First-principles data

Compound, Space group, System, Functional, Remark, Result, measured
NaLi2YP2, "P-3m1, trigonal", -, PBEsol, -, compression modulus 48 GPa, -
CaAg2, "P6/mmm, hexagonal", -, PBEsol+D3(BJ), doubtful: it relaxed to a cell whose proportions differ from the given one's by over 8%, Debye temperature from elastic constants 234.2 K, -
YGG garnet, -, -, PBEsol, -, theoretical density 5.820 g/cm3; mean distance to the closest neighbouring atom 1.936 angstrom; unit-cell parameter a 12.26 angstrom; ⟨d⟩ from the Y site to its 8 NNs 2.376 angstrom, "density 5.79 g/cm³ (garnet, single crystal, 298 K), a = 12.273 Å"
LiAg2VS3Se, "Cm, monoclinic", -, HSE06, -, calculated lowest direct bandgap 1.709 eV; mh* (harmonic average over directions) 0.711 m₀, -
Mg2AlVO6, R3, -, PBEsol, -, Debye temperature from elastic constants 752.2 K, -
anti-NiAs-type niobium(III) nitride, -, -, r2SCAN, -, unit-cell parameter a 2.970 angstrom; c-axis lattice parameter 5.581 angstrom; theoretical density 8.330 g/cm3; mean distance to the closest neighbouring atom 2.211 angstrom; shortest N nearest-neighbour distance 2.211 angstrom; longest N–X distance (X = first-shell neighbor) 2.211 angstrom, "a = 2.968, c = 5.535 Å (δ (NbN II), hexagonal, X-ray powder diffraction); NbN (fcc, Fm-3m): density 8.4 g/cm³ (298 K)"
Y4CoNi3Ga8, Cm, -, r2SCAN, doubtful, mean distance to the closest neighbouring atom 2.559 angstrom, -
HfFeHg4, "F-43m, cubic", -, r2SCAN, -, V/N 21 A^3/atom, -
AuIn2Bi, "R3m, rhombohedral", -, PBEsol, -, V/N 26 A^3/atom, -
skippenite (Bi2Se2Te), R-3m, +3.6% uniaxial strain along [0001], HSE06+D3, -, unit-cell parameter a 4.200 angstrom; c-axis lattice parameter 31.21 angstrom; theoretical density 7.352 g/cm3; mean distance to the closest neighbouring atom 2.928 angstrom; shortest Bi nearest-neighbour distance 2.853 angstrom; longest Bi–X distance (X = first-shell neighbor) 3.227 angstrom, "unstrained Bi2Se2Te (tetradymite structure, R-3m): density 7.94 g/cm³ (from X-ray cell); unstrained Bi2Se2Te (tetradymite-type, R-3m): a = 4.183, c = 29.137 Å"
WNi2Si3, Pmc21, +0.75% biaxial strain in the (100) plane, SCAN+rVV10, -, mean density of states in a window of roughly ±0.4 eV centred on EF 0.244 states/eV per atom, -
Al5N3As2, "R3m, rhombohedral", -, PET-OMAD-S (machine-learned potential), -, ΔHf -0.7 eV/atom, -
LaRhAl4Si2, "P4/mmm, tetragonal", -, PBEsol, -, compression modulus 107 GPa, -
Si5Ge6C, "P3m1, trigonal", uniaxial strain ε = -0.75% along [0001], HSE06, -, calculated bandgap energy 0.0 eV, -
CoPdNi2Si4, "Pm, monoclinic", "biaxially strained by +3% in the (001) plane, cell otherwise fixed", rev-vdW-DF2, -, mean density of states in a window of roughly ±0.2 eV centred on EF 0.287 states/eV per atom, -
SrAu2P2, "I4/mmm, tetragonal", -, RPA@r²SCAN, -, ΔHf -0.4 eV/atom, -
Ta2WN3, "P3, trigonal", "biaxially strained by -4.5% in the (0001) plane, cell otherwise fixed", PBEsol, -, mean density of states in a window of roughly ±0.4 eV centred on EF 0.376 states/eV per atom; strain energy Es 121.0 meV per atom; half-trace of the in-plane stress tensor (compression negative) -42.46 GPa, -
Y2Al3BN6, "R3, rhombohedral", -, HSE12s, -, calculated bandgap energy 3.9 eV, -
LaIrGa2, "Cmcm, orthorhombic", -, PBEsol, -, lowest Γ-point phonon frequency excluding acoustic modes (imaginary reported as negative) 57.88 1/cm, -
CoCu6, "R-3m, rhombohedral", -, r2SCAN, -, net magnetic moment μ 0.3 μB per atom, -
C9H9ClO3, P21, at 1.5 GPa, MS0, "doubtful: the k-points may have missed a band edge, or a crossing of bands", electron effective mass 6.36 m₀, -
Ga2Al4Sb5P, P3m1, -, PET-OMat-S (machine-learned potential), -, C44 24.26 GPa; ν (Hill average) 0.259; Vickers hardness (empirical model) 4.327 GPa; vL (polycrystal) 4.521 km s⁻¹; polycrystalline shear wave velocity 2.579 km s⁻¹; Debye temperature from elastic constants 279.4 K, -
Pb2HgS2Cl2, "C2/m, monoclinic", (001) in-plane biaxial strain of +2%, HSE06, -, calculated bandgap energy 3.0 eV, -
TaPd, "R-3m, rhombohedral", -, HSE06, -, vL (polycrystal) 4.347 km s⁻¹; polycrystalline shear wave velocity 1.928 km s⁻¹; Debye temperature from elastic constants 255.3 K, -
YSc2Al2N5, "R3m, rhombohedral", (0001) in-plane biaxial strain of -2%, r2SCAN, -, V/N 10 A^3/atom, -
Cd5S2Se2Te, "P1, triclinic", "Cm configuration, 58% heteroatomic pairs", HSE06, -, mean density of states in a window of roughly ±0.4 eV centred on EF 0.058 states/eV per atom, -
Co6IrPt, "P4/mmm, tetragonal", -, TM, -, net magnetic moment μ 1.5 μB per atom, -
In4GaSb2As3, "Cm, monoclinic", (100) in-plane biaxial strain of +0.5%, PBEsol, -, strain energy Es 0.301 meV per atom; half-trace of the in-plane stress tensor (compression negative) 0.510 GPa, -
NbV2W9, "Immm, orthorhombic", -, PET-OMat-S (machine-learned potential), -, V/N 16 A^3/atom, -
La4Y3AlO12, "P-1, triclinic", (100) in-plane biaxial strain of -2.4%, PET-OMAD-S (machine-learned potential), -, strain energy Es 10.69 meV per atom; half-trace of the in-plane stress tensor (compression negative) -5.246 GPa, -
TiRh7, "Fm-3m, cubic", (110) in-plane biaxial strain of -1%, WC, "doubtful: the k-mesh, or the interpolation on it, may be too coarse", mean density of states in a window of roughly ±0.2 eV centred on EF 0.869 states/eV per atom, -
CrAs2Se6, "R3, rhombohedral", "biaxially strained by +2.4% in the (0001) plane, cell otherwise fixed", LDA, "doubtful: the run may have ended in a false, metastable or unconverged electronic or spin state", mean density of states in a window of roughly ±0.2 eV centred on EF 1.165 states/eV per atom; highest spin moment of any atom 0.000 μ_B, -